Crystal & Space group & System & Theory & Remark & Result & experiment \\
\hline
orthorhombic cesium strontium iodide (CsSrI$_{3}$) & Cmcm & - & GGA-PBEsol & - & lowest ω$_{opt}$(Γ) (< 0 if imaginary) 25.55 cm^-1; direction-averaged optical dielectric constant 3.506; directionally averaged long-wavelength refractive index 1.872 & - \\
rhombohedral ZrHgSe$_{2}$ & R$\bar{3}$m & - & GGA-PBEsol & - & lowest ω$_{opt}$(Γ) (< 0 if imaginary) 25.42 cm^-1 & - \\
rhombohedral NiCd$_{2}$Zn$_{3}$O$_{6}$ & R3 & - & HISS & - & mean atomic volume 13 A^3/atom & - \\
MgHfO3 & R3c & - & PET-OMAD-S (machine-learned potential) & - & arithmetic mean of the Voigt and Reuss shear moduli 91.07 GPa; Young's modulus (Voigt–Reuss–Hill average) 230.4 GPa; C$_{11}$ 297.0 GPa; C$_{12}$ 123.9 GPa; C$_{13}$ 97.99 GPa; C$_{33}$ 246.6 GPa & - \\
TiPtSi & P-62m & - & AM05 & - & mean atomic volume 15 A^3/atom & - \\
L10 TaIr & - & - & vdW-DF3-opt1 & - & bulk modulus K 294 GPa & - \\
tetragonal BeCdGe$_{2}$P$_{4}$ & I$\bar{4}$ & - & GGA-PBEsol & - & formation energy per atom -0.2 eV atom⁻¹ & - \\
monoclinic Ta$_{3}$TiCN$_{3}$ & Pm & - & PET-OMAD-S (machine-learned potential) & - & mean atomic volume 11 A^3/atom & - \\
orthorhombic WMoIrPt & Pmmm & - & rev-vdW-DF2 & - & computed band gap 0.0 eV & - \\
Sr2ThLi2Te5 & C2/m & - & GGA-PBEsol & - & formation energy per atom -1.3 eV atom⁻¹ & - \\
hexagonal MoNi$_{2}$ & P6/mmm & - & PET-OMAD-S (machine-learned potential) & - & bulk modulus K 243 GPa & - \\
BaFeRhP2 & I-4m2 & - & GGA-PBEsol & - & mean density of states in a window of roughly ±0.4 eV centred on E$_{F}$ 0.502 states/eV per atom & - \\
trigonal LaMgAg$_{2}$In$_{2}$ & P$\bar{3}$m1 & constrained to the SrMgAg$_{2}$In$_{2}$ lattice & optB86b-vdW & - & mean density of states in a window of roughly ±0.2 eV centred on E$_{F}$ 0.624 states/eV per atom & - \\
rhombohedral Li$_{2}$CdGeBr$_{6}$ & R3 & - & optB88-vdW & - & directional harmonic mean hole mass ⟨1/m$_{h}$*⟩⁻¹ 1.450 m0; arithmetic mean of the Voigt and Reuss shear moduli 11.12 GPa; Young's modulus (Voigt–Reuss–Hill average) 29.48 GPa; C$_{11}$ 43.31 GPa; C$_{12}$ 21.44 GPa & - \\
monoclinic Ca$_{2}$ZrGeN$_{4}$ & P2/m & at 4 gigapascals & HISS & - & computed E$_{g}$ (direct) 2.421 eV & - \\
beta-tellurium trioxide & - & -0.8% biaxial strain parallel to (10$\bar{1}$0) & LDA & - & computed band gap 1.5 eV & unstrained TeO3 (R-3c): band gap 3.1 eV (reanalysis of a published diffuse reflectance spectrum) \\
orthorhombic In$_{7}$N$_{3}$As$_{3}$Sb & Imm2 & uniaxial [001] strain of -1.6% & GGA-PBEsol & - & mean density of states in a window of roughly ±0.4 eV centred on E$_{F}$ 0.159 states/eV per atom; energy relative to the unstrained structure 0.607 meV atom⁻¹; stress along the uniaxial loading direction (positive for tension) -0.562 GPa & - \\
tetragonal ZnCdHg$_{2}$S$_{4}$ & I$\bar{4}$ & - & GLLB-SC & - & directional harmonic mean hole mass ⟨1/m$_{h}$*⟩⁻¹ 0.256 m0 & - \\
orthorhombic HfSiC$_{2}$ & Pmc2$_{1}$ & -3.6% biaxial strain parallel to (001) & BLYP & - & energy relative to the unstrained structure 28.44 meV atom⁻¹; avg. in-plane stress (+ = tension) -9.640 GPa & - \\
YRh3Ga2 & P6/mmm & - & HISS+SOC & - & computed band gap 0.0 eV & - \\
tetragonal La$_{3}$Ga & I4/mmm & - & PET-OMAD-S (machine-learned potential) & without LO-TO splitting & highest optical phonon frequency at Γ 102 cm^-1 & - \\
tetragonal Ni$_{2}$CuGa & P4/mmm & constrained to the Pt$_{2}$CuGa lattice & GGA-PBEsol & doubtful & mean carrier speed at the Fermi energy 3.087 10⁵ m/s & - \\
tetragonal MgPt$_{2}$Ga & I4/mmm & - & WC & - & basal-plane ρλ 20.45 10⁻¹⁶ Ω m²; ρλ along the c-axis 6.850 10⁻¹⁶ Ω m² & - \\
monoclinic Ba$_{2}$BiTaO$_{6}$ & - & uniaxial [001] strain of +2% & GLLB-SC & - & computed E$_{g}$ (direct) 4.216 eV & Ba2BiTaO6 (R-3): band gap 3.2 eV (film, 40 nm, optical absorption) \\